Calculated properties

Calculations on InGaZnO4 (indium gallium zinc oxide) (R3m) (+0.75% uniaxial deformation along [1-100]) with DFT (PBE) yield a computed band gap of 1.06 eV. When unstrained InGaZnO4 (R-3m) is measured, the band gap is 3.27 eV (powder, optical gap). With DFT (PBE), we obtain for VNb2TaC2 (Cm) a computed band gap of 0.00 eV. Calculations on Al2InScO6 (R3) with MACE-MPA-0 (machine-learned potential) yield a second-order elastic constant C44 of 92.41 GPa, a Poisson's ratio (Voigt–Reuss–Hill average) of 0.261, a speed of sound (longitudinal, polycrystalline) of 7.734 km/s, a S-wave velocity of the polycrystalline material of 4.401 km/s and a Θ_D (elastic) of 669.4 K. With DFT (r2SCAN), we obtain for SnSi3CGe3 (Cm) a cell volume per atom of 19.4 Å³/atom. With DFT (PBE), we obtain for Nb5Ta5Si6 (I-4) (+1.6% biaxial strain parallel to (001)) a cell volume per atom of 16.4 Å³/atom. With DFT-LDA, we obtain for cadmium gallium oxide spinel a computed smallest direct gap of 1.754 eV. In the lab, it shows a band gap of 3.5 eV (powder, diffuse reflectance). Calculations on NbZr2HfO8 (Pmm2) (uniaxially strained by +3% along [100], zero transverse strain) with DFT (PBE) (remark: doubtful) yield an average DOS within approximately ±0.4 eV of the Fermi level of 0.254 states/eV per atom. With MACE-MPA-0+D3(BJ) (machine-learned potential), we obtain for SnSi2CO8 (C2) a frequency of the lowest Γ-point optical mode (negative values denote imaginary frequencies) of 118.7 cm^-1. With RPBE, we obtain for ZnAlInO4 (R3m) a m_e* of 0.28 mₑ. Calculations on PtAgNiAl (Pmmm) with AM05 yield an average DOS within approximately ±0.2 eV of the Fermi level of 0.274 states/eV per atom and a mean magnitude of the group velocity on the Fermi surface of 3.998 10⁵ m/s. With DFT (PBEsol), we obtain for 2H-gallium(III) antimonide (remark: doubtful: the gap is so narrow that the bands may be crossed or inverted) a computed band gap of 0.13 eV. In the lab, GaSb (P63mc) shows a band gap of 0.84 eV (nanostructure, monochromated valence EELS onset). Calculations on AuAlAsBr (R3m) with PBEsol+D3(BJ) yield a computed band gap of 0.77 eV. Calculations on ferroelectric LiNbO3 (R3c) (+1.5% biaxial strain in the (0001) plane) with DFT (PBE) yield a cell volume per atom of 11.1 Å³/atom. As measured, unstrained LiNbO3 (R3c) has a volume of 10.62 Å³/atom (293 K, diffraction). With DFT-LDA, we obtain for TlSe (thallium monoselenide) (I4/mcm) a cell volume per atom of 26.3 Å³/atom. As measured, it has a volume of 28.02 Å³/atom (diffraction). Calculations on LiLa2RuO6 (P21/c) with DFT (PBE) (remark: not the ground state) yield a lattice parameter a of 5.557 Å, a lattice parameter b of 5.777 Å, a c-axis lattice parameter of 9.615 Å, a density of 6.340 g/cc, an average nearest-neighbor distance of 2.071 Å and an angle β between the conventional lattice vectors a and c of 125.2 degrees. Experimentally, LiLa2RuO6 (P21/c) has a = 5.553, b = 5.601 Å (295 K, powder X-ray diffraction, on the paper's own axes). Calculations on Zr2SiN4 (I-42d) with DFT (PBEsol) yield a cell volume per atom of 12.5 Å³/atom.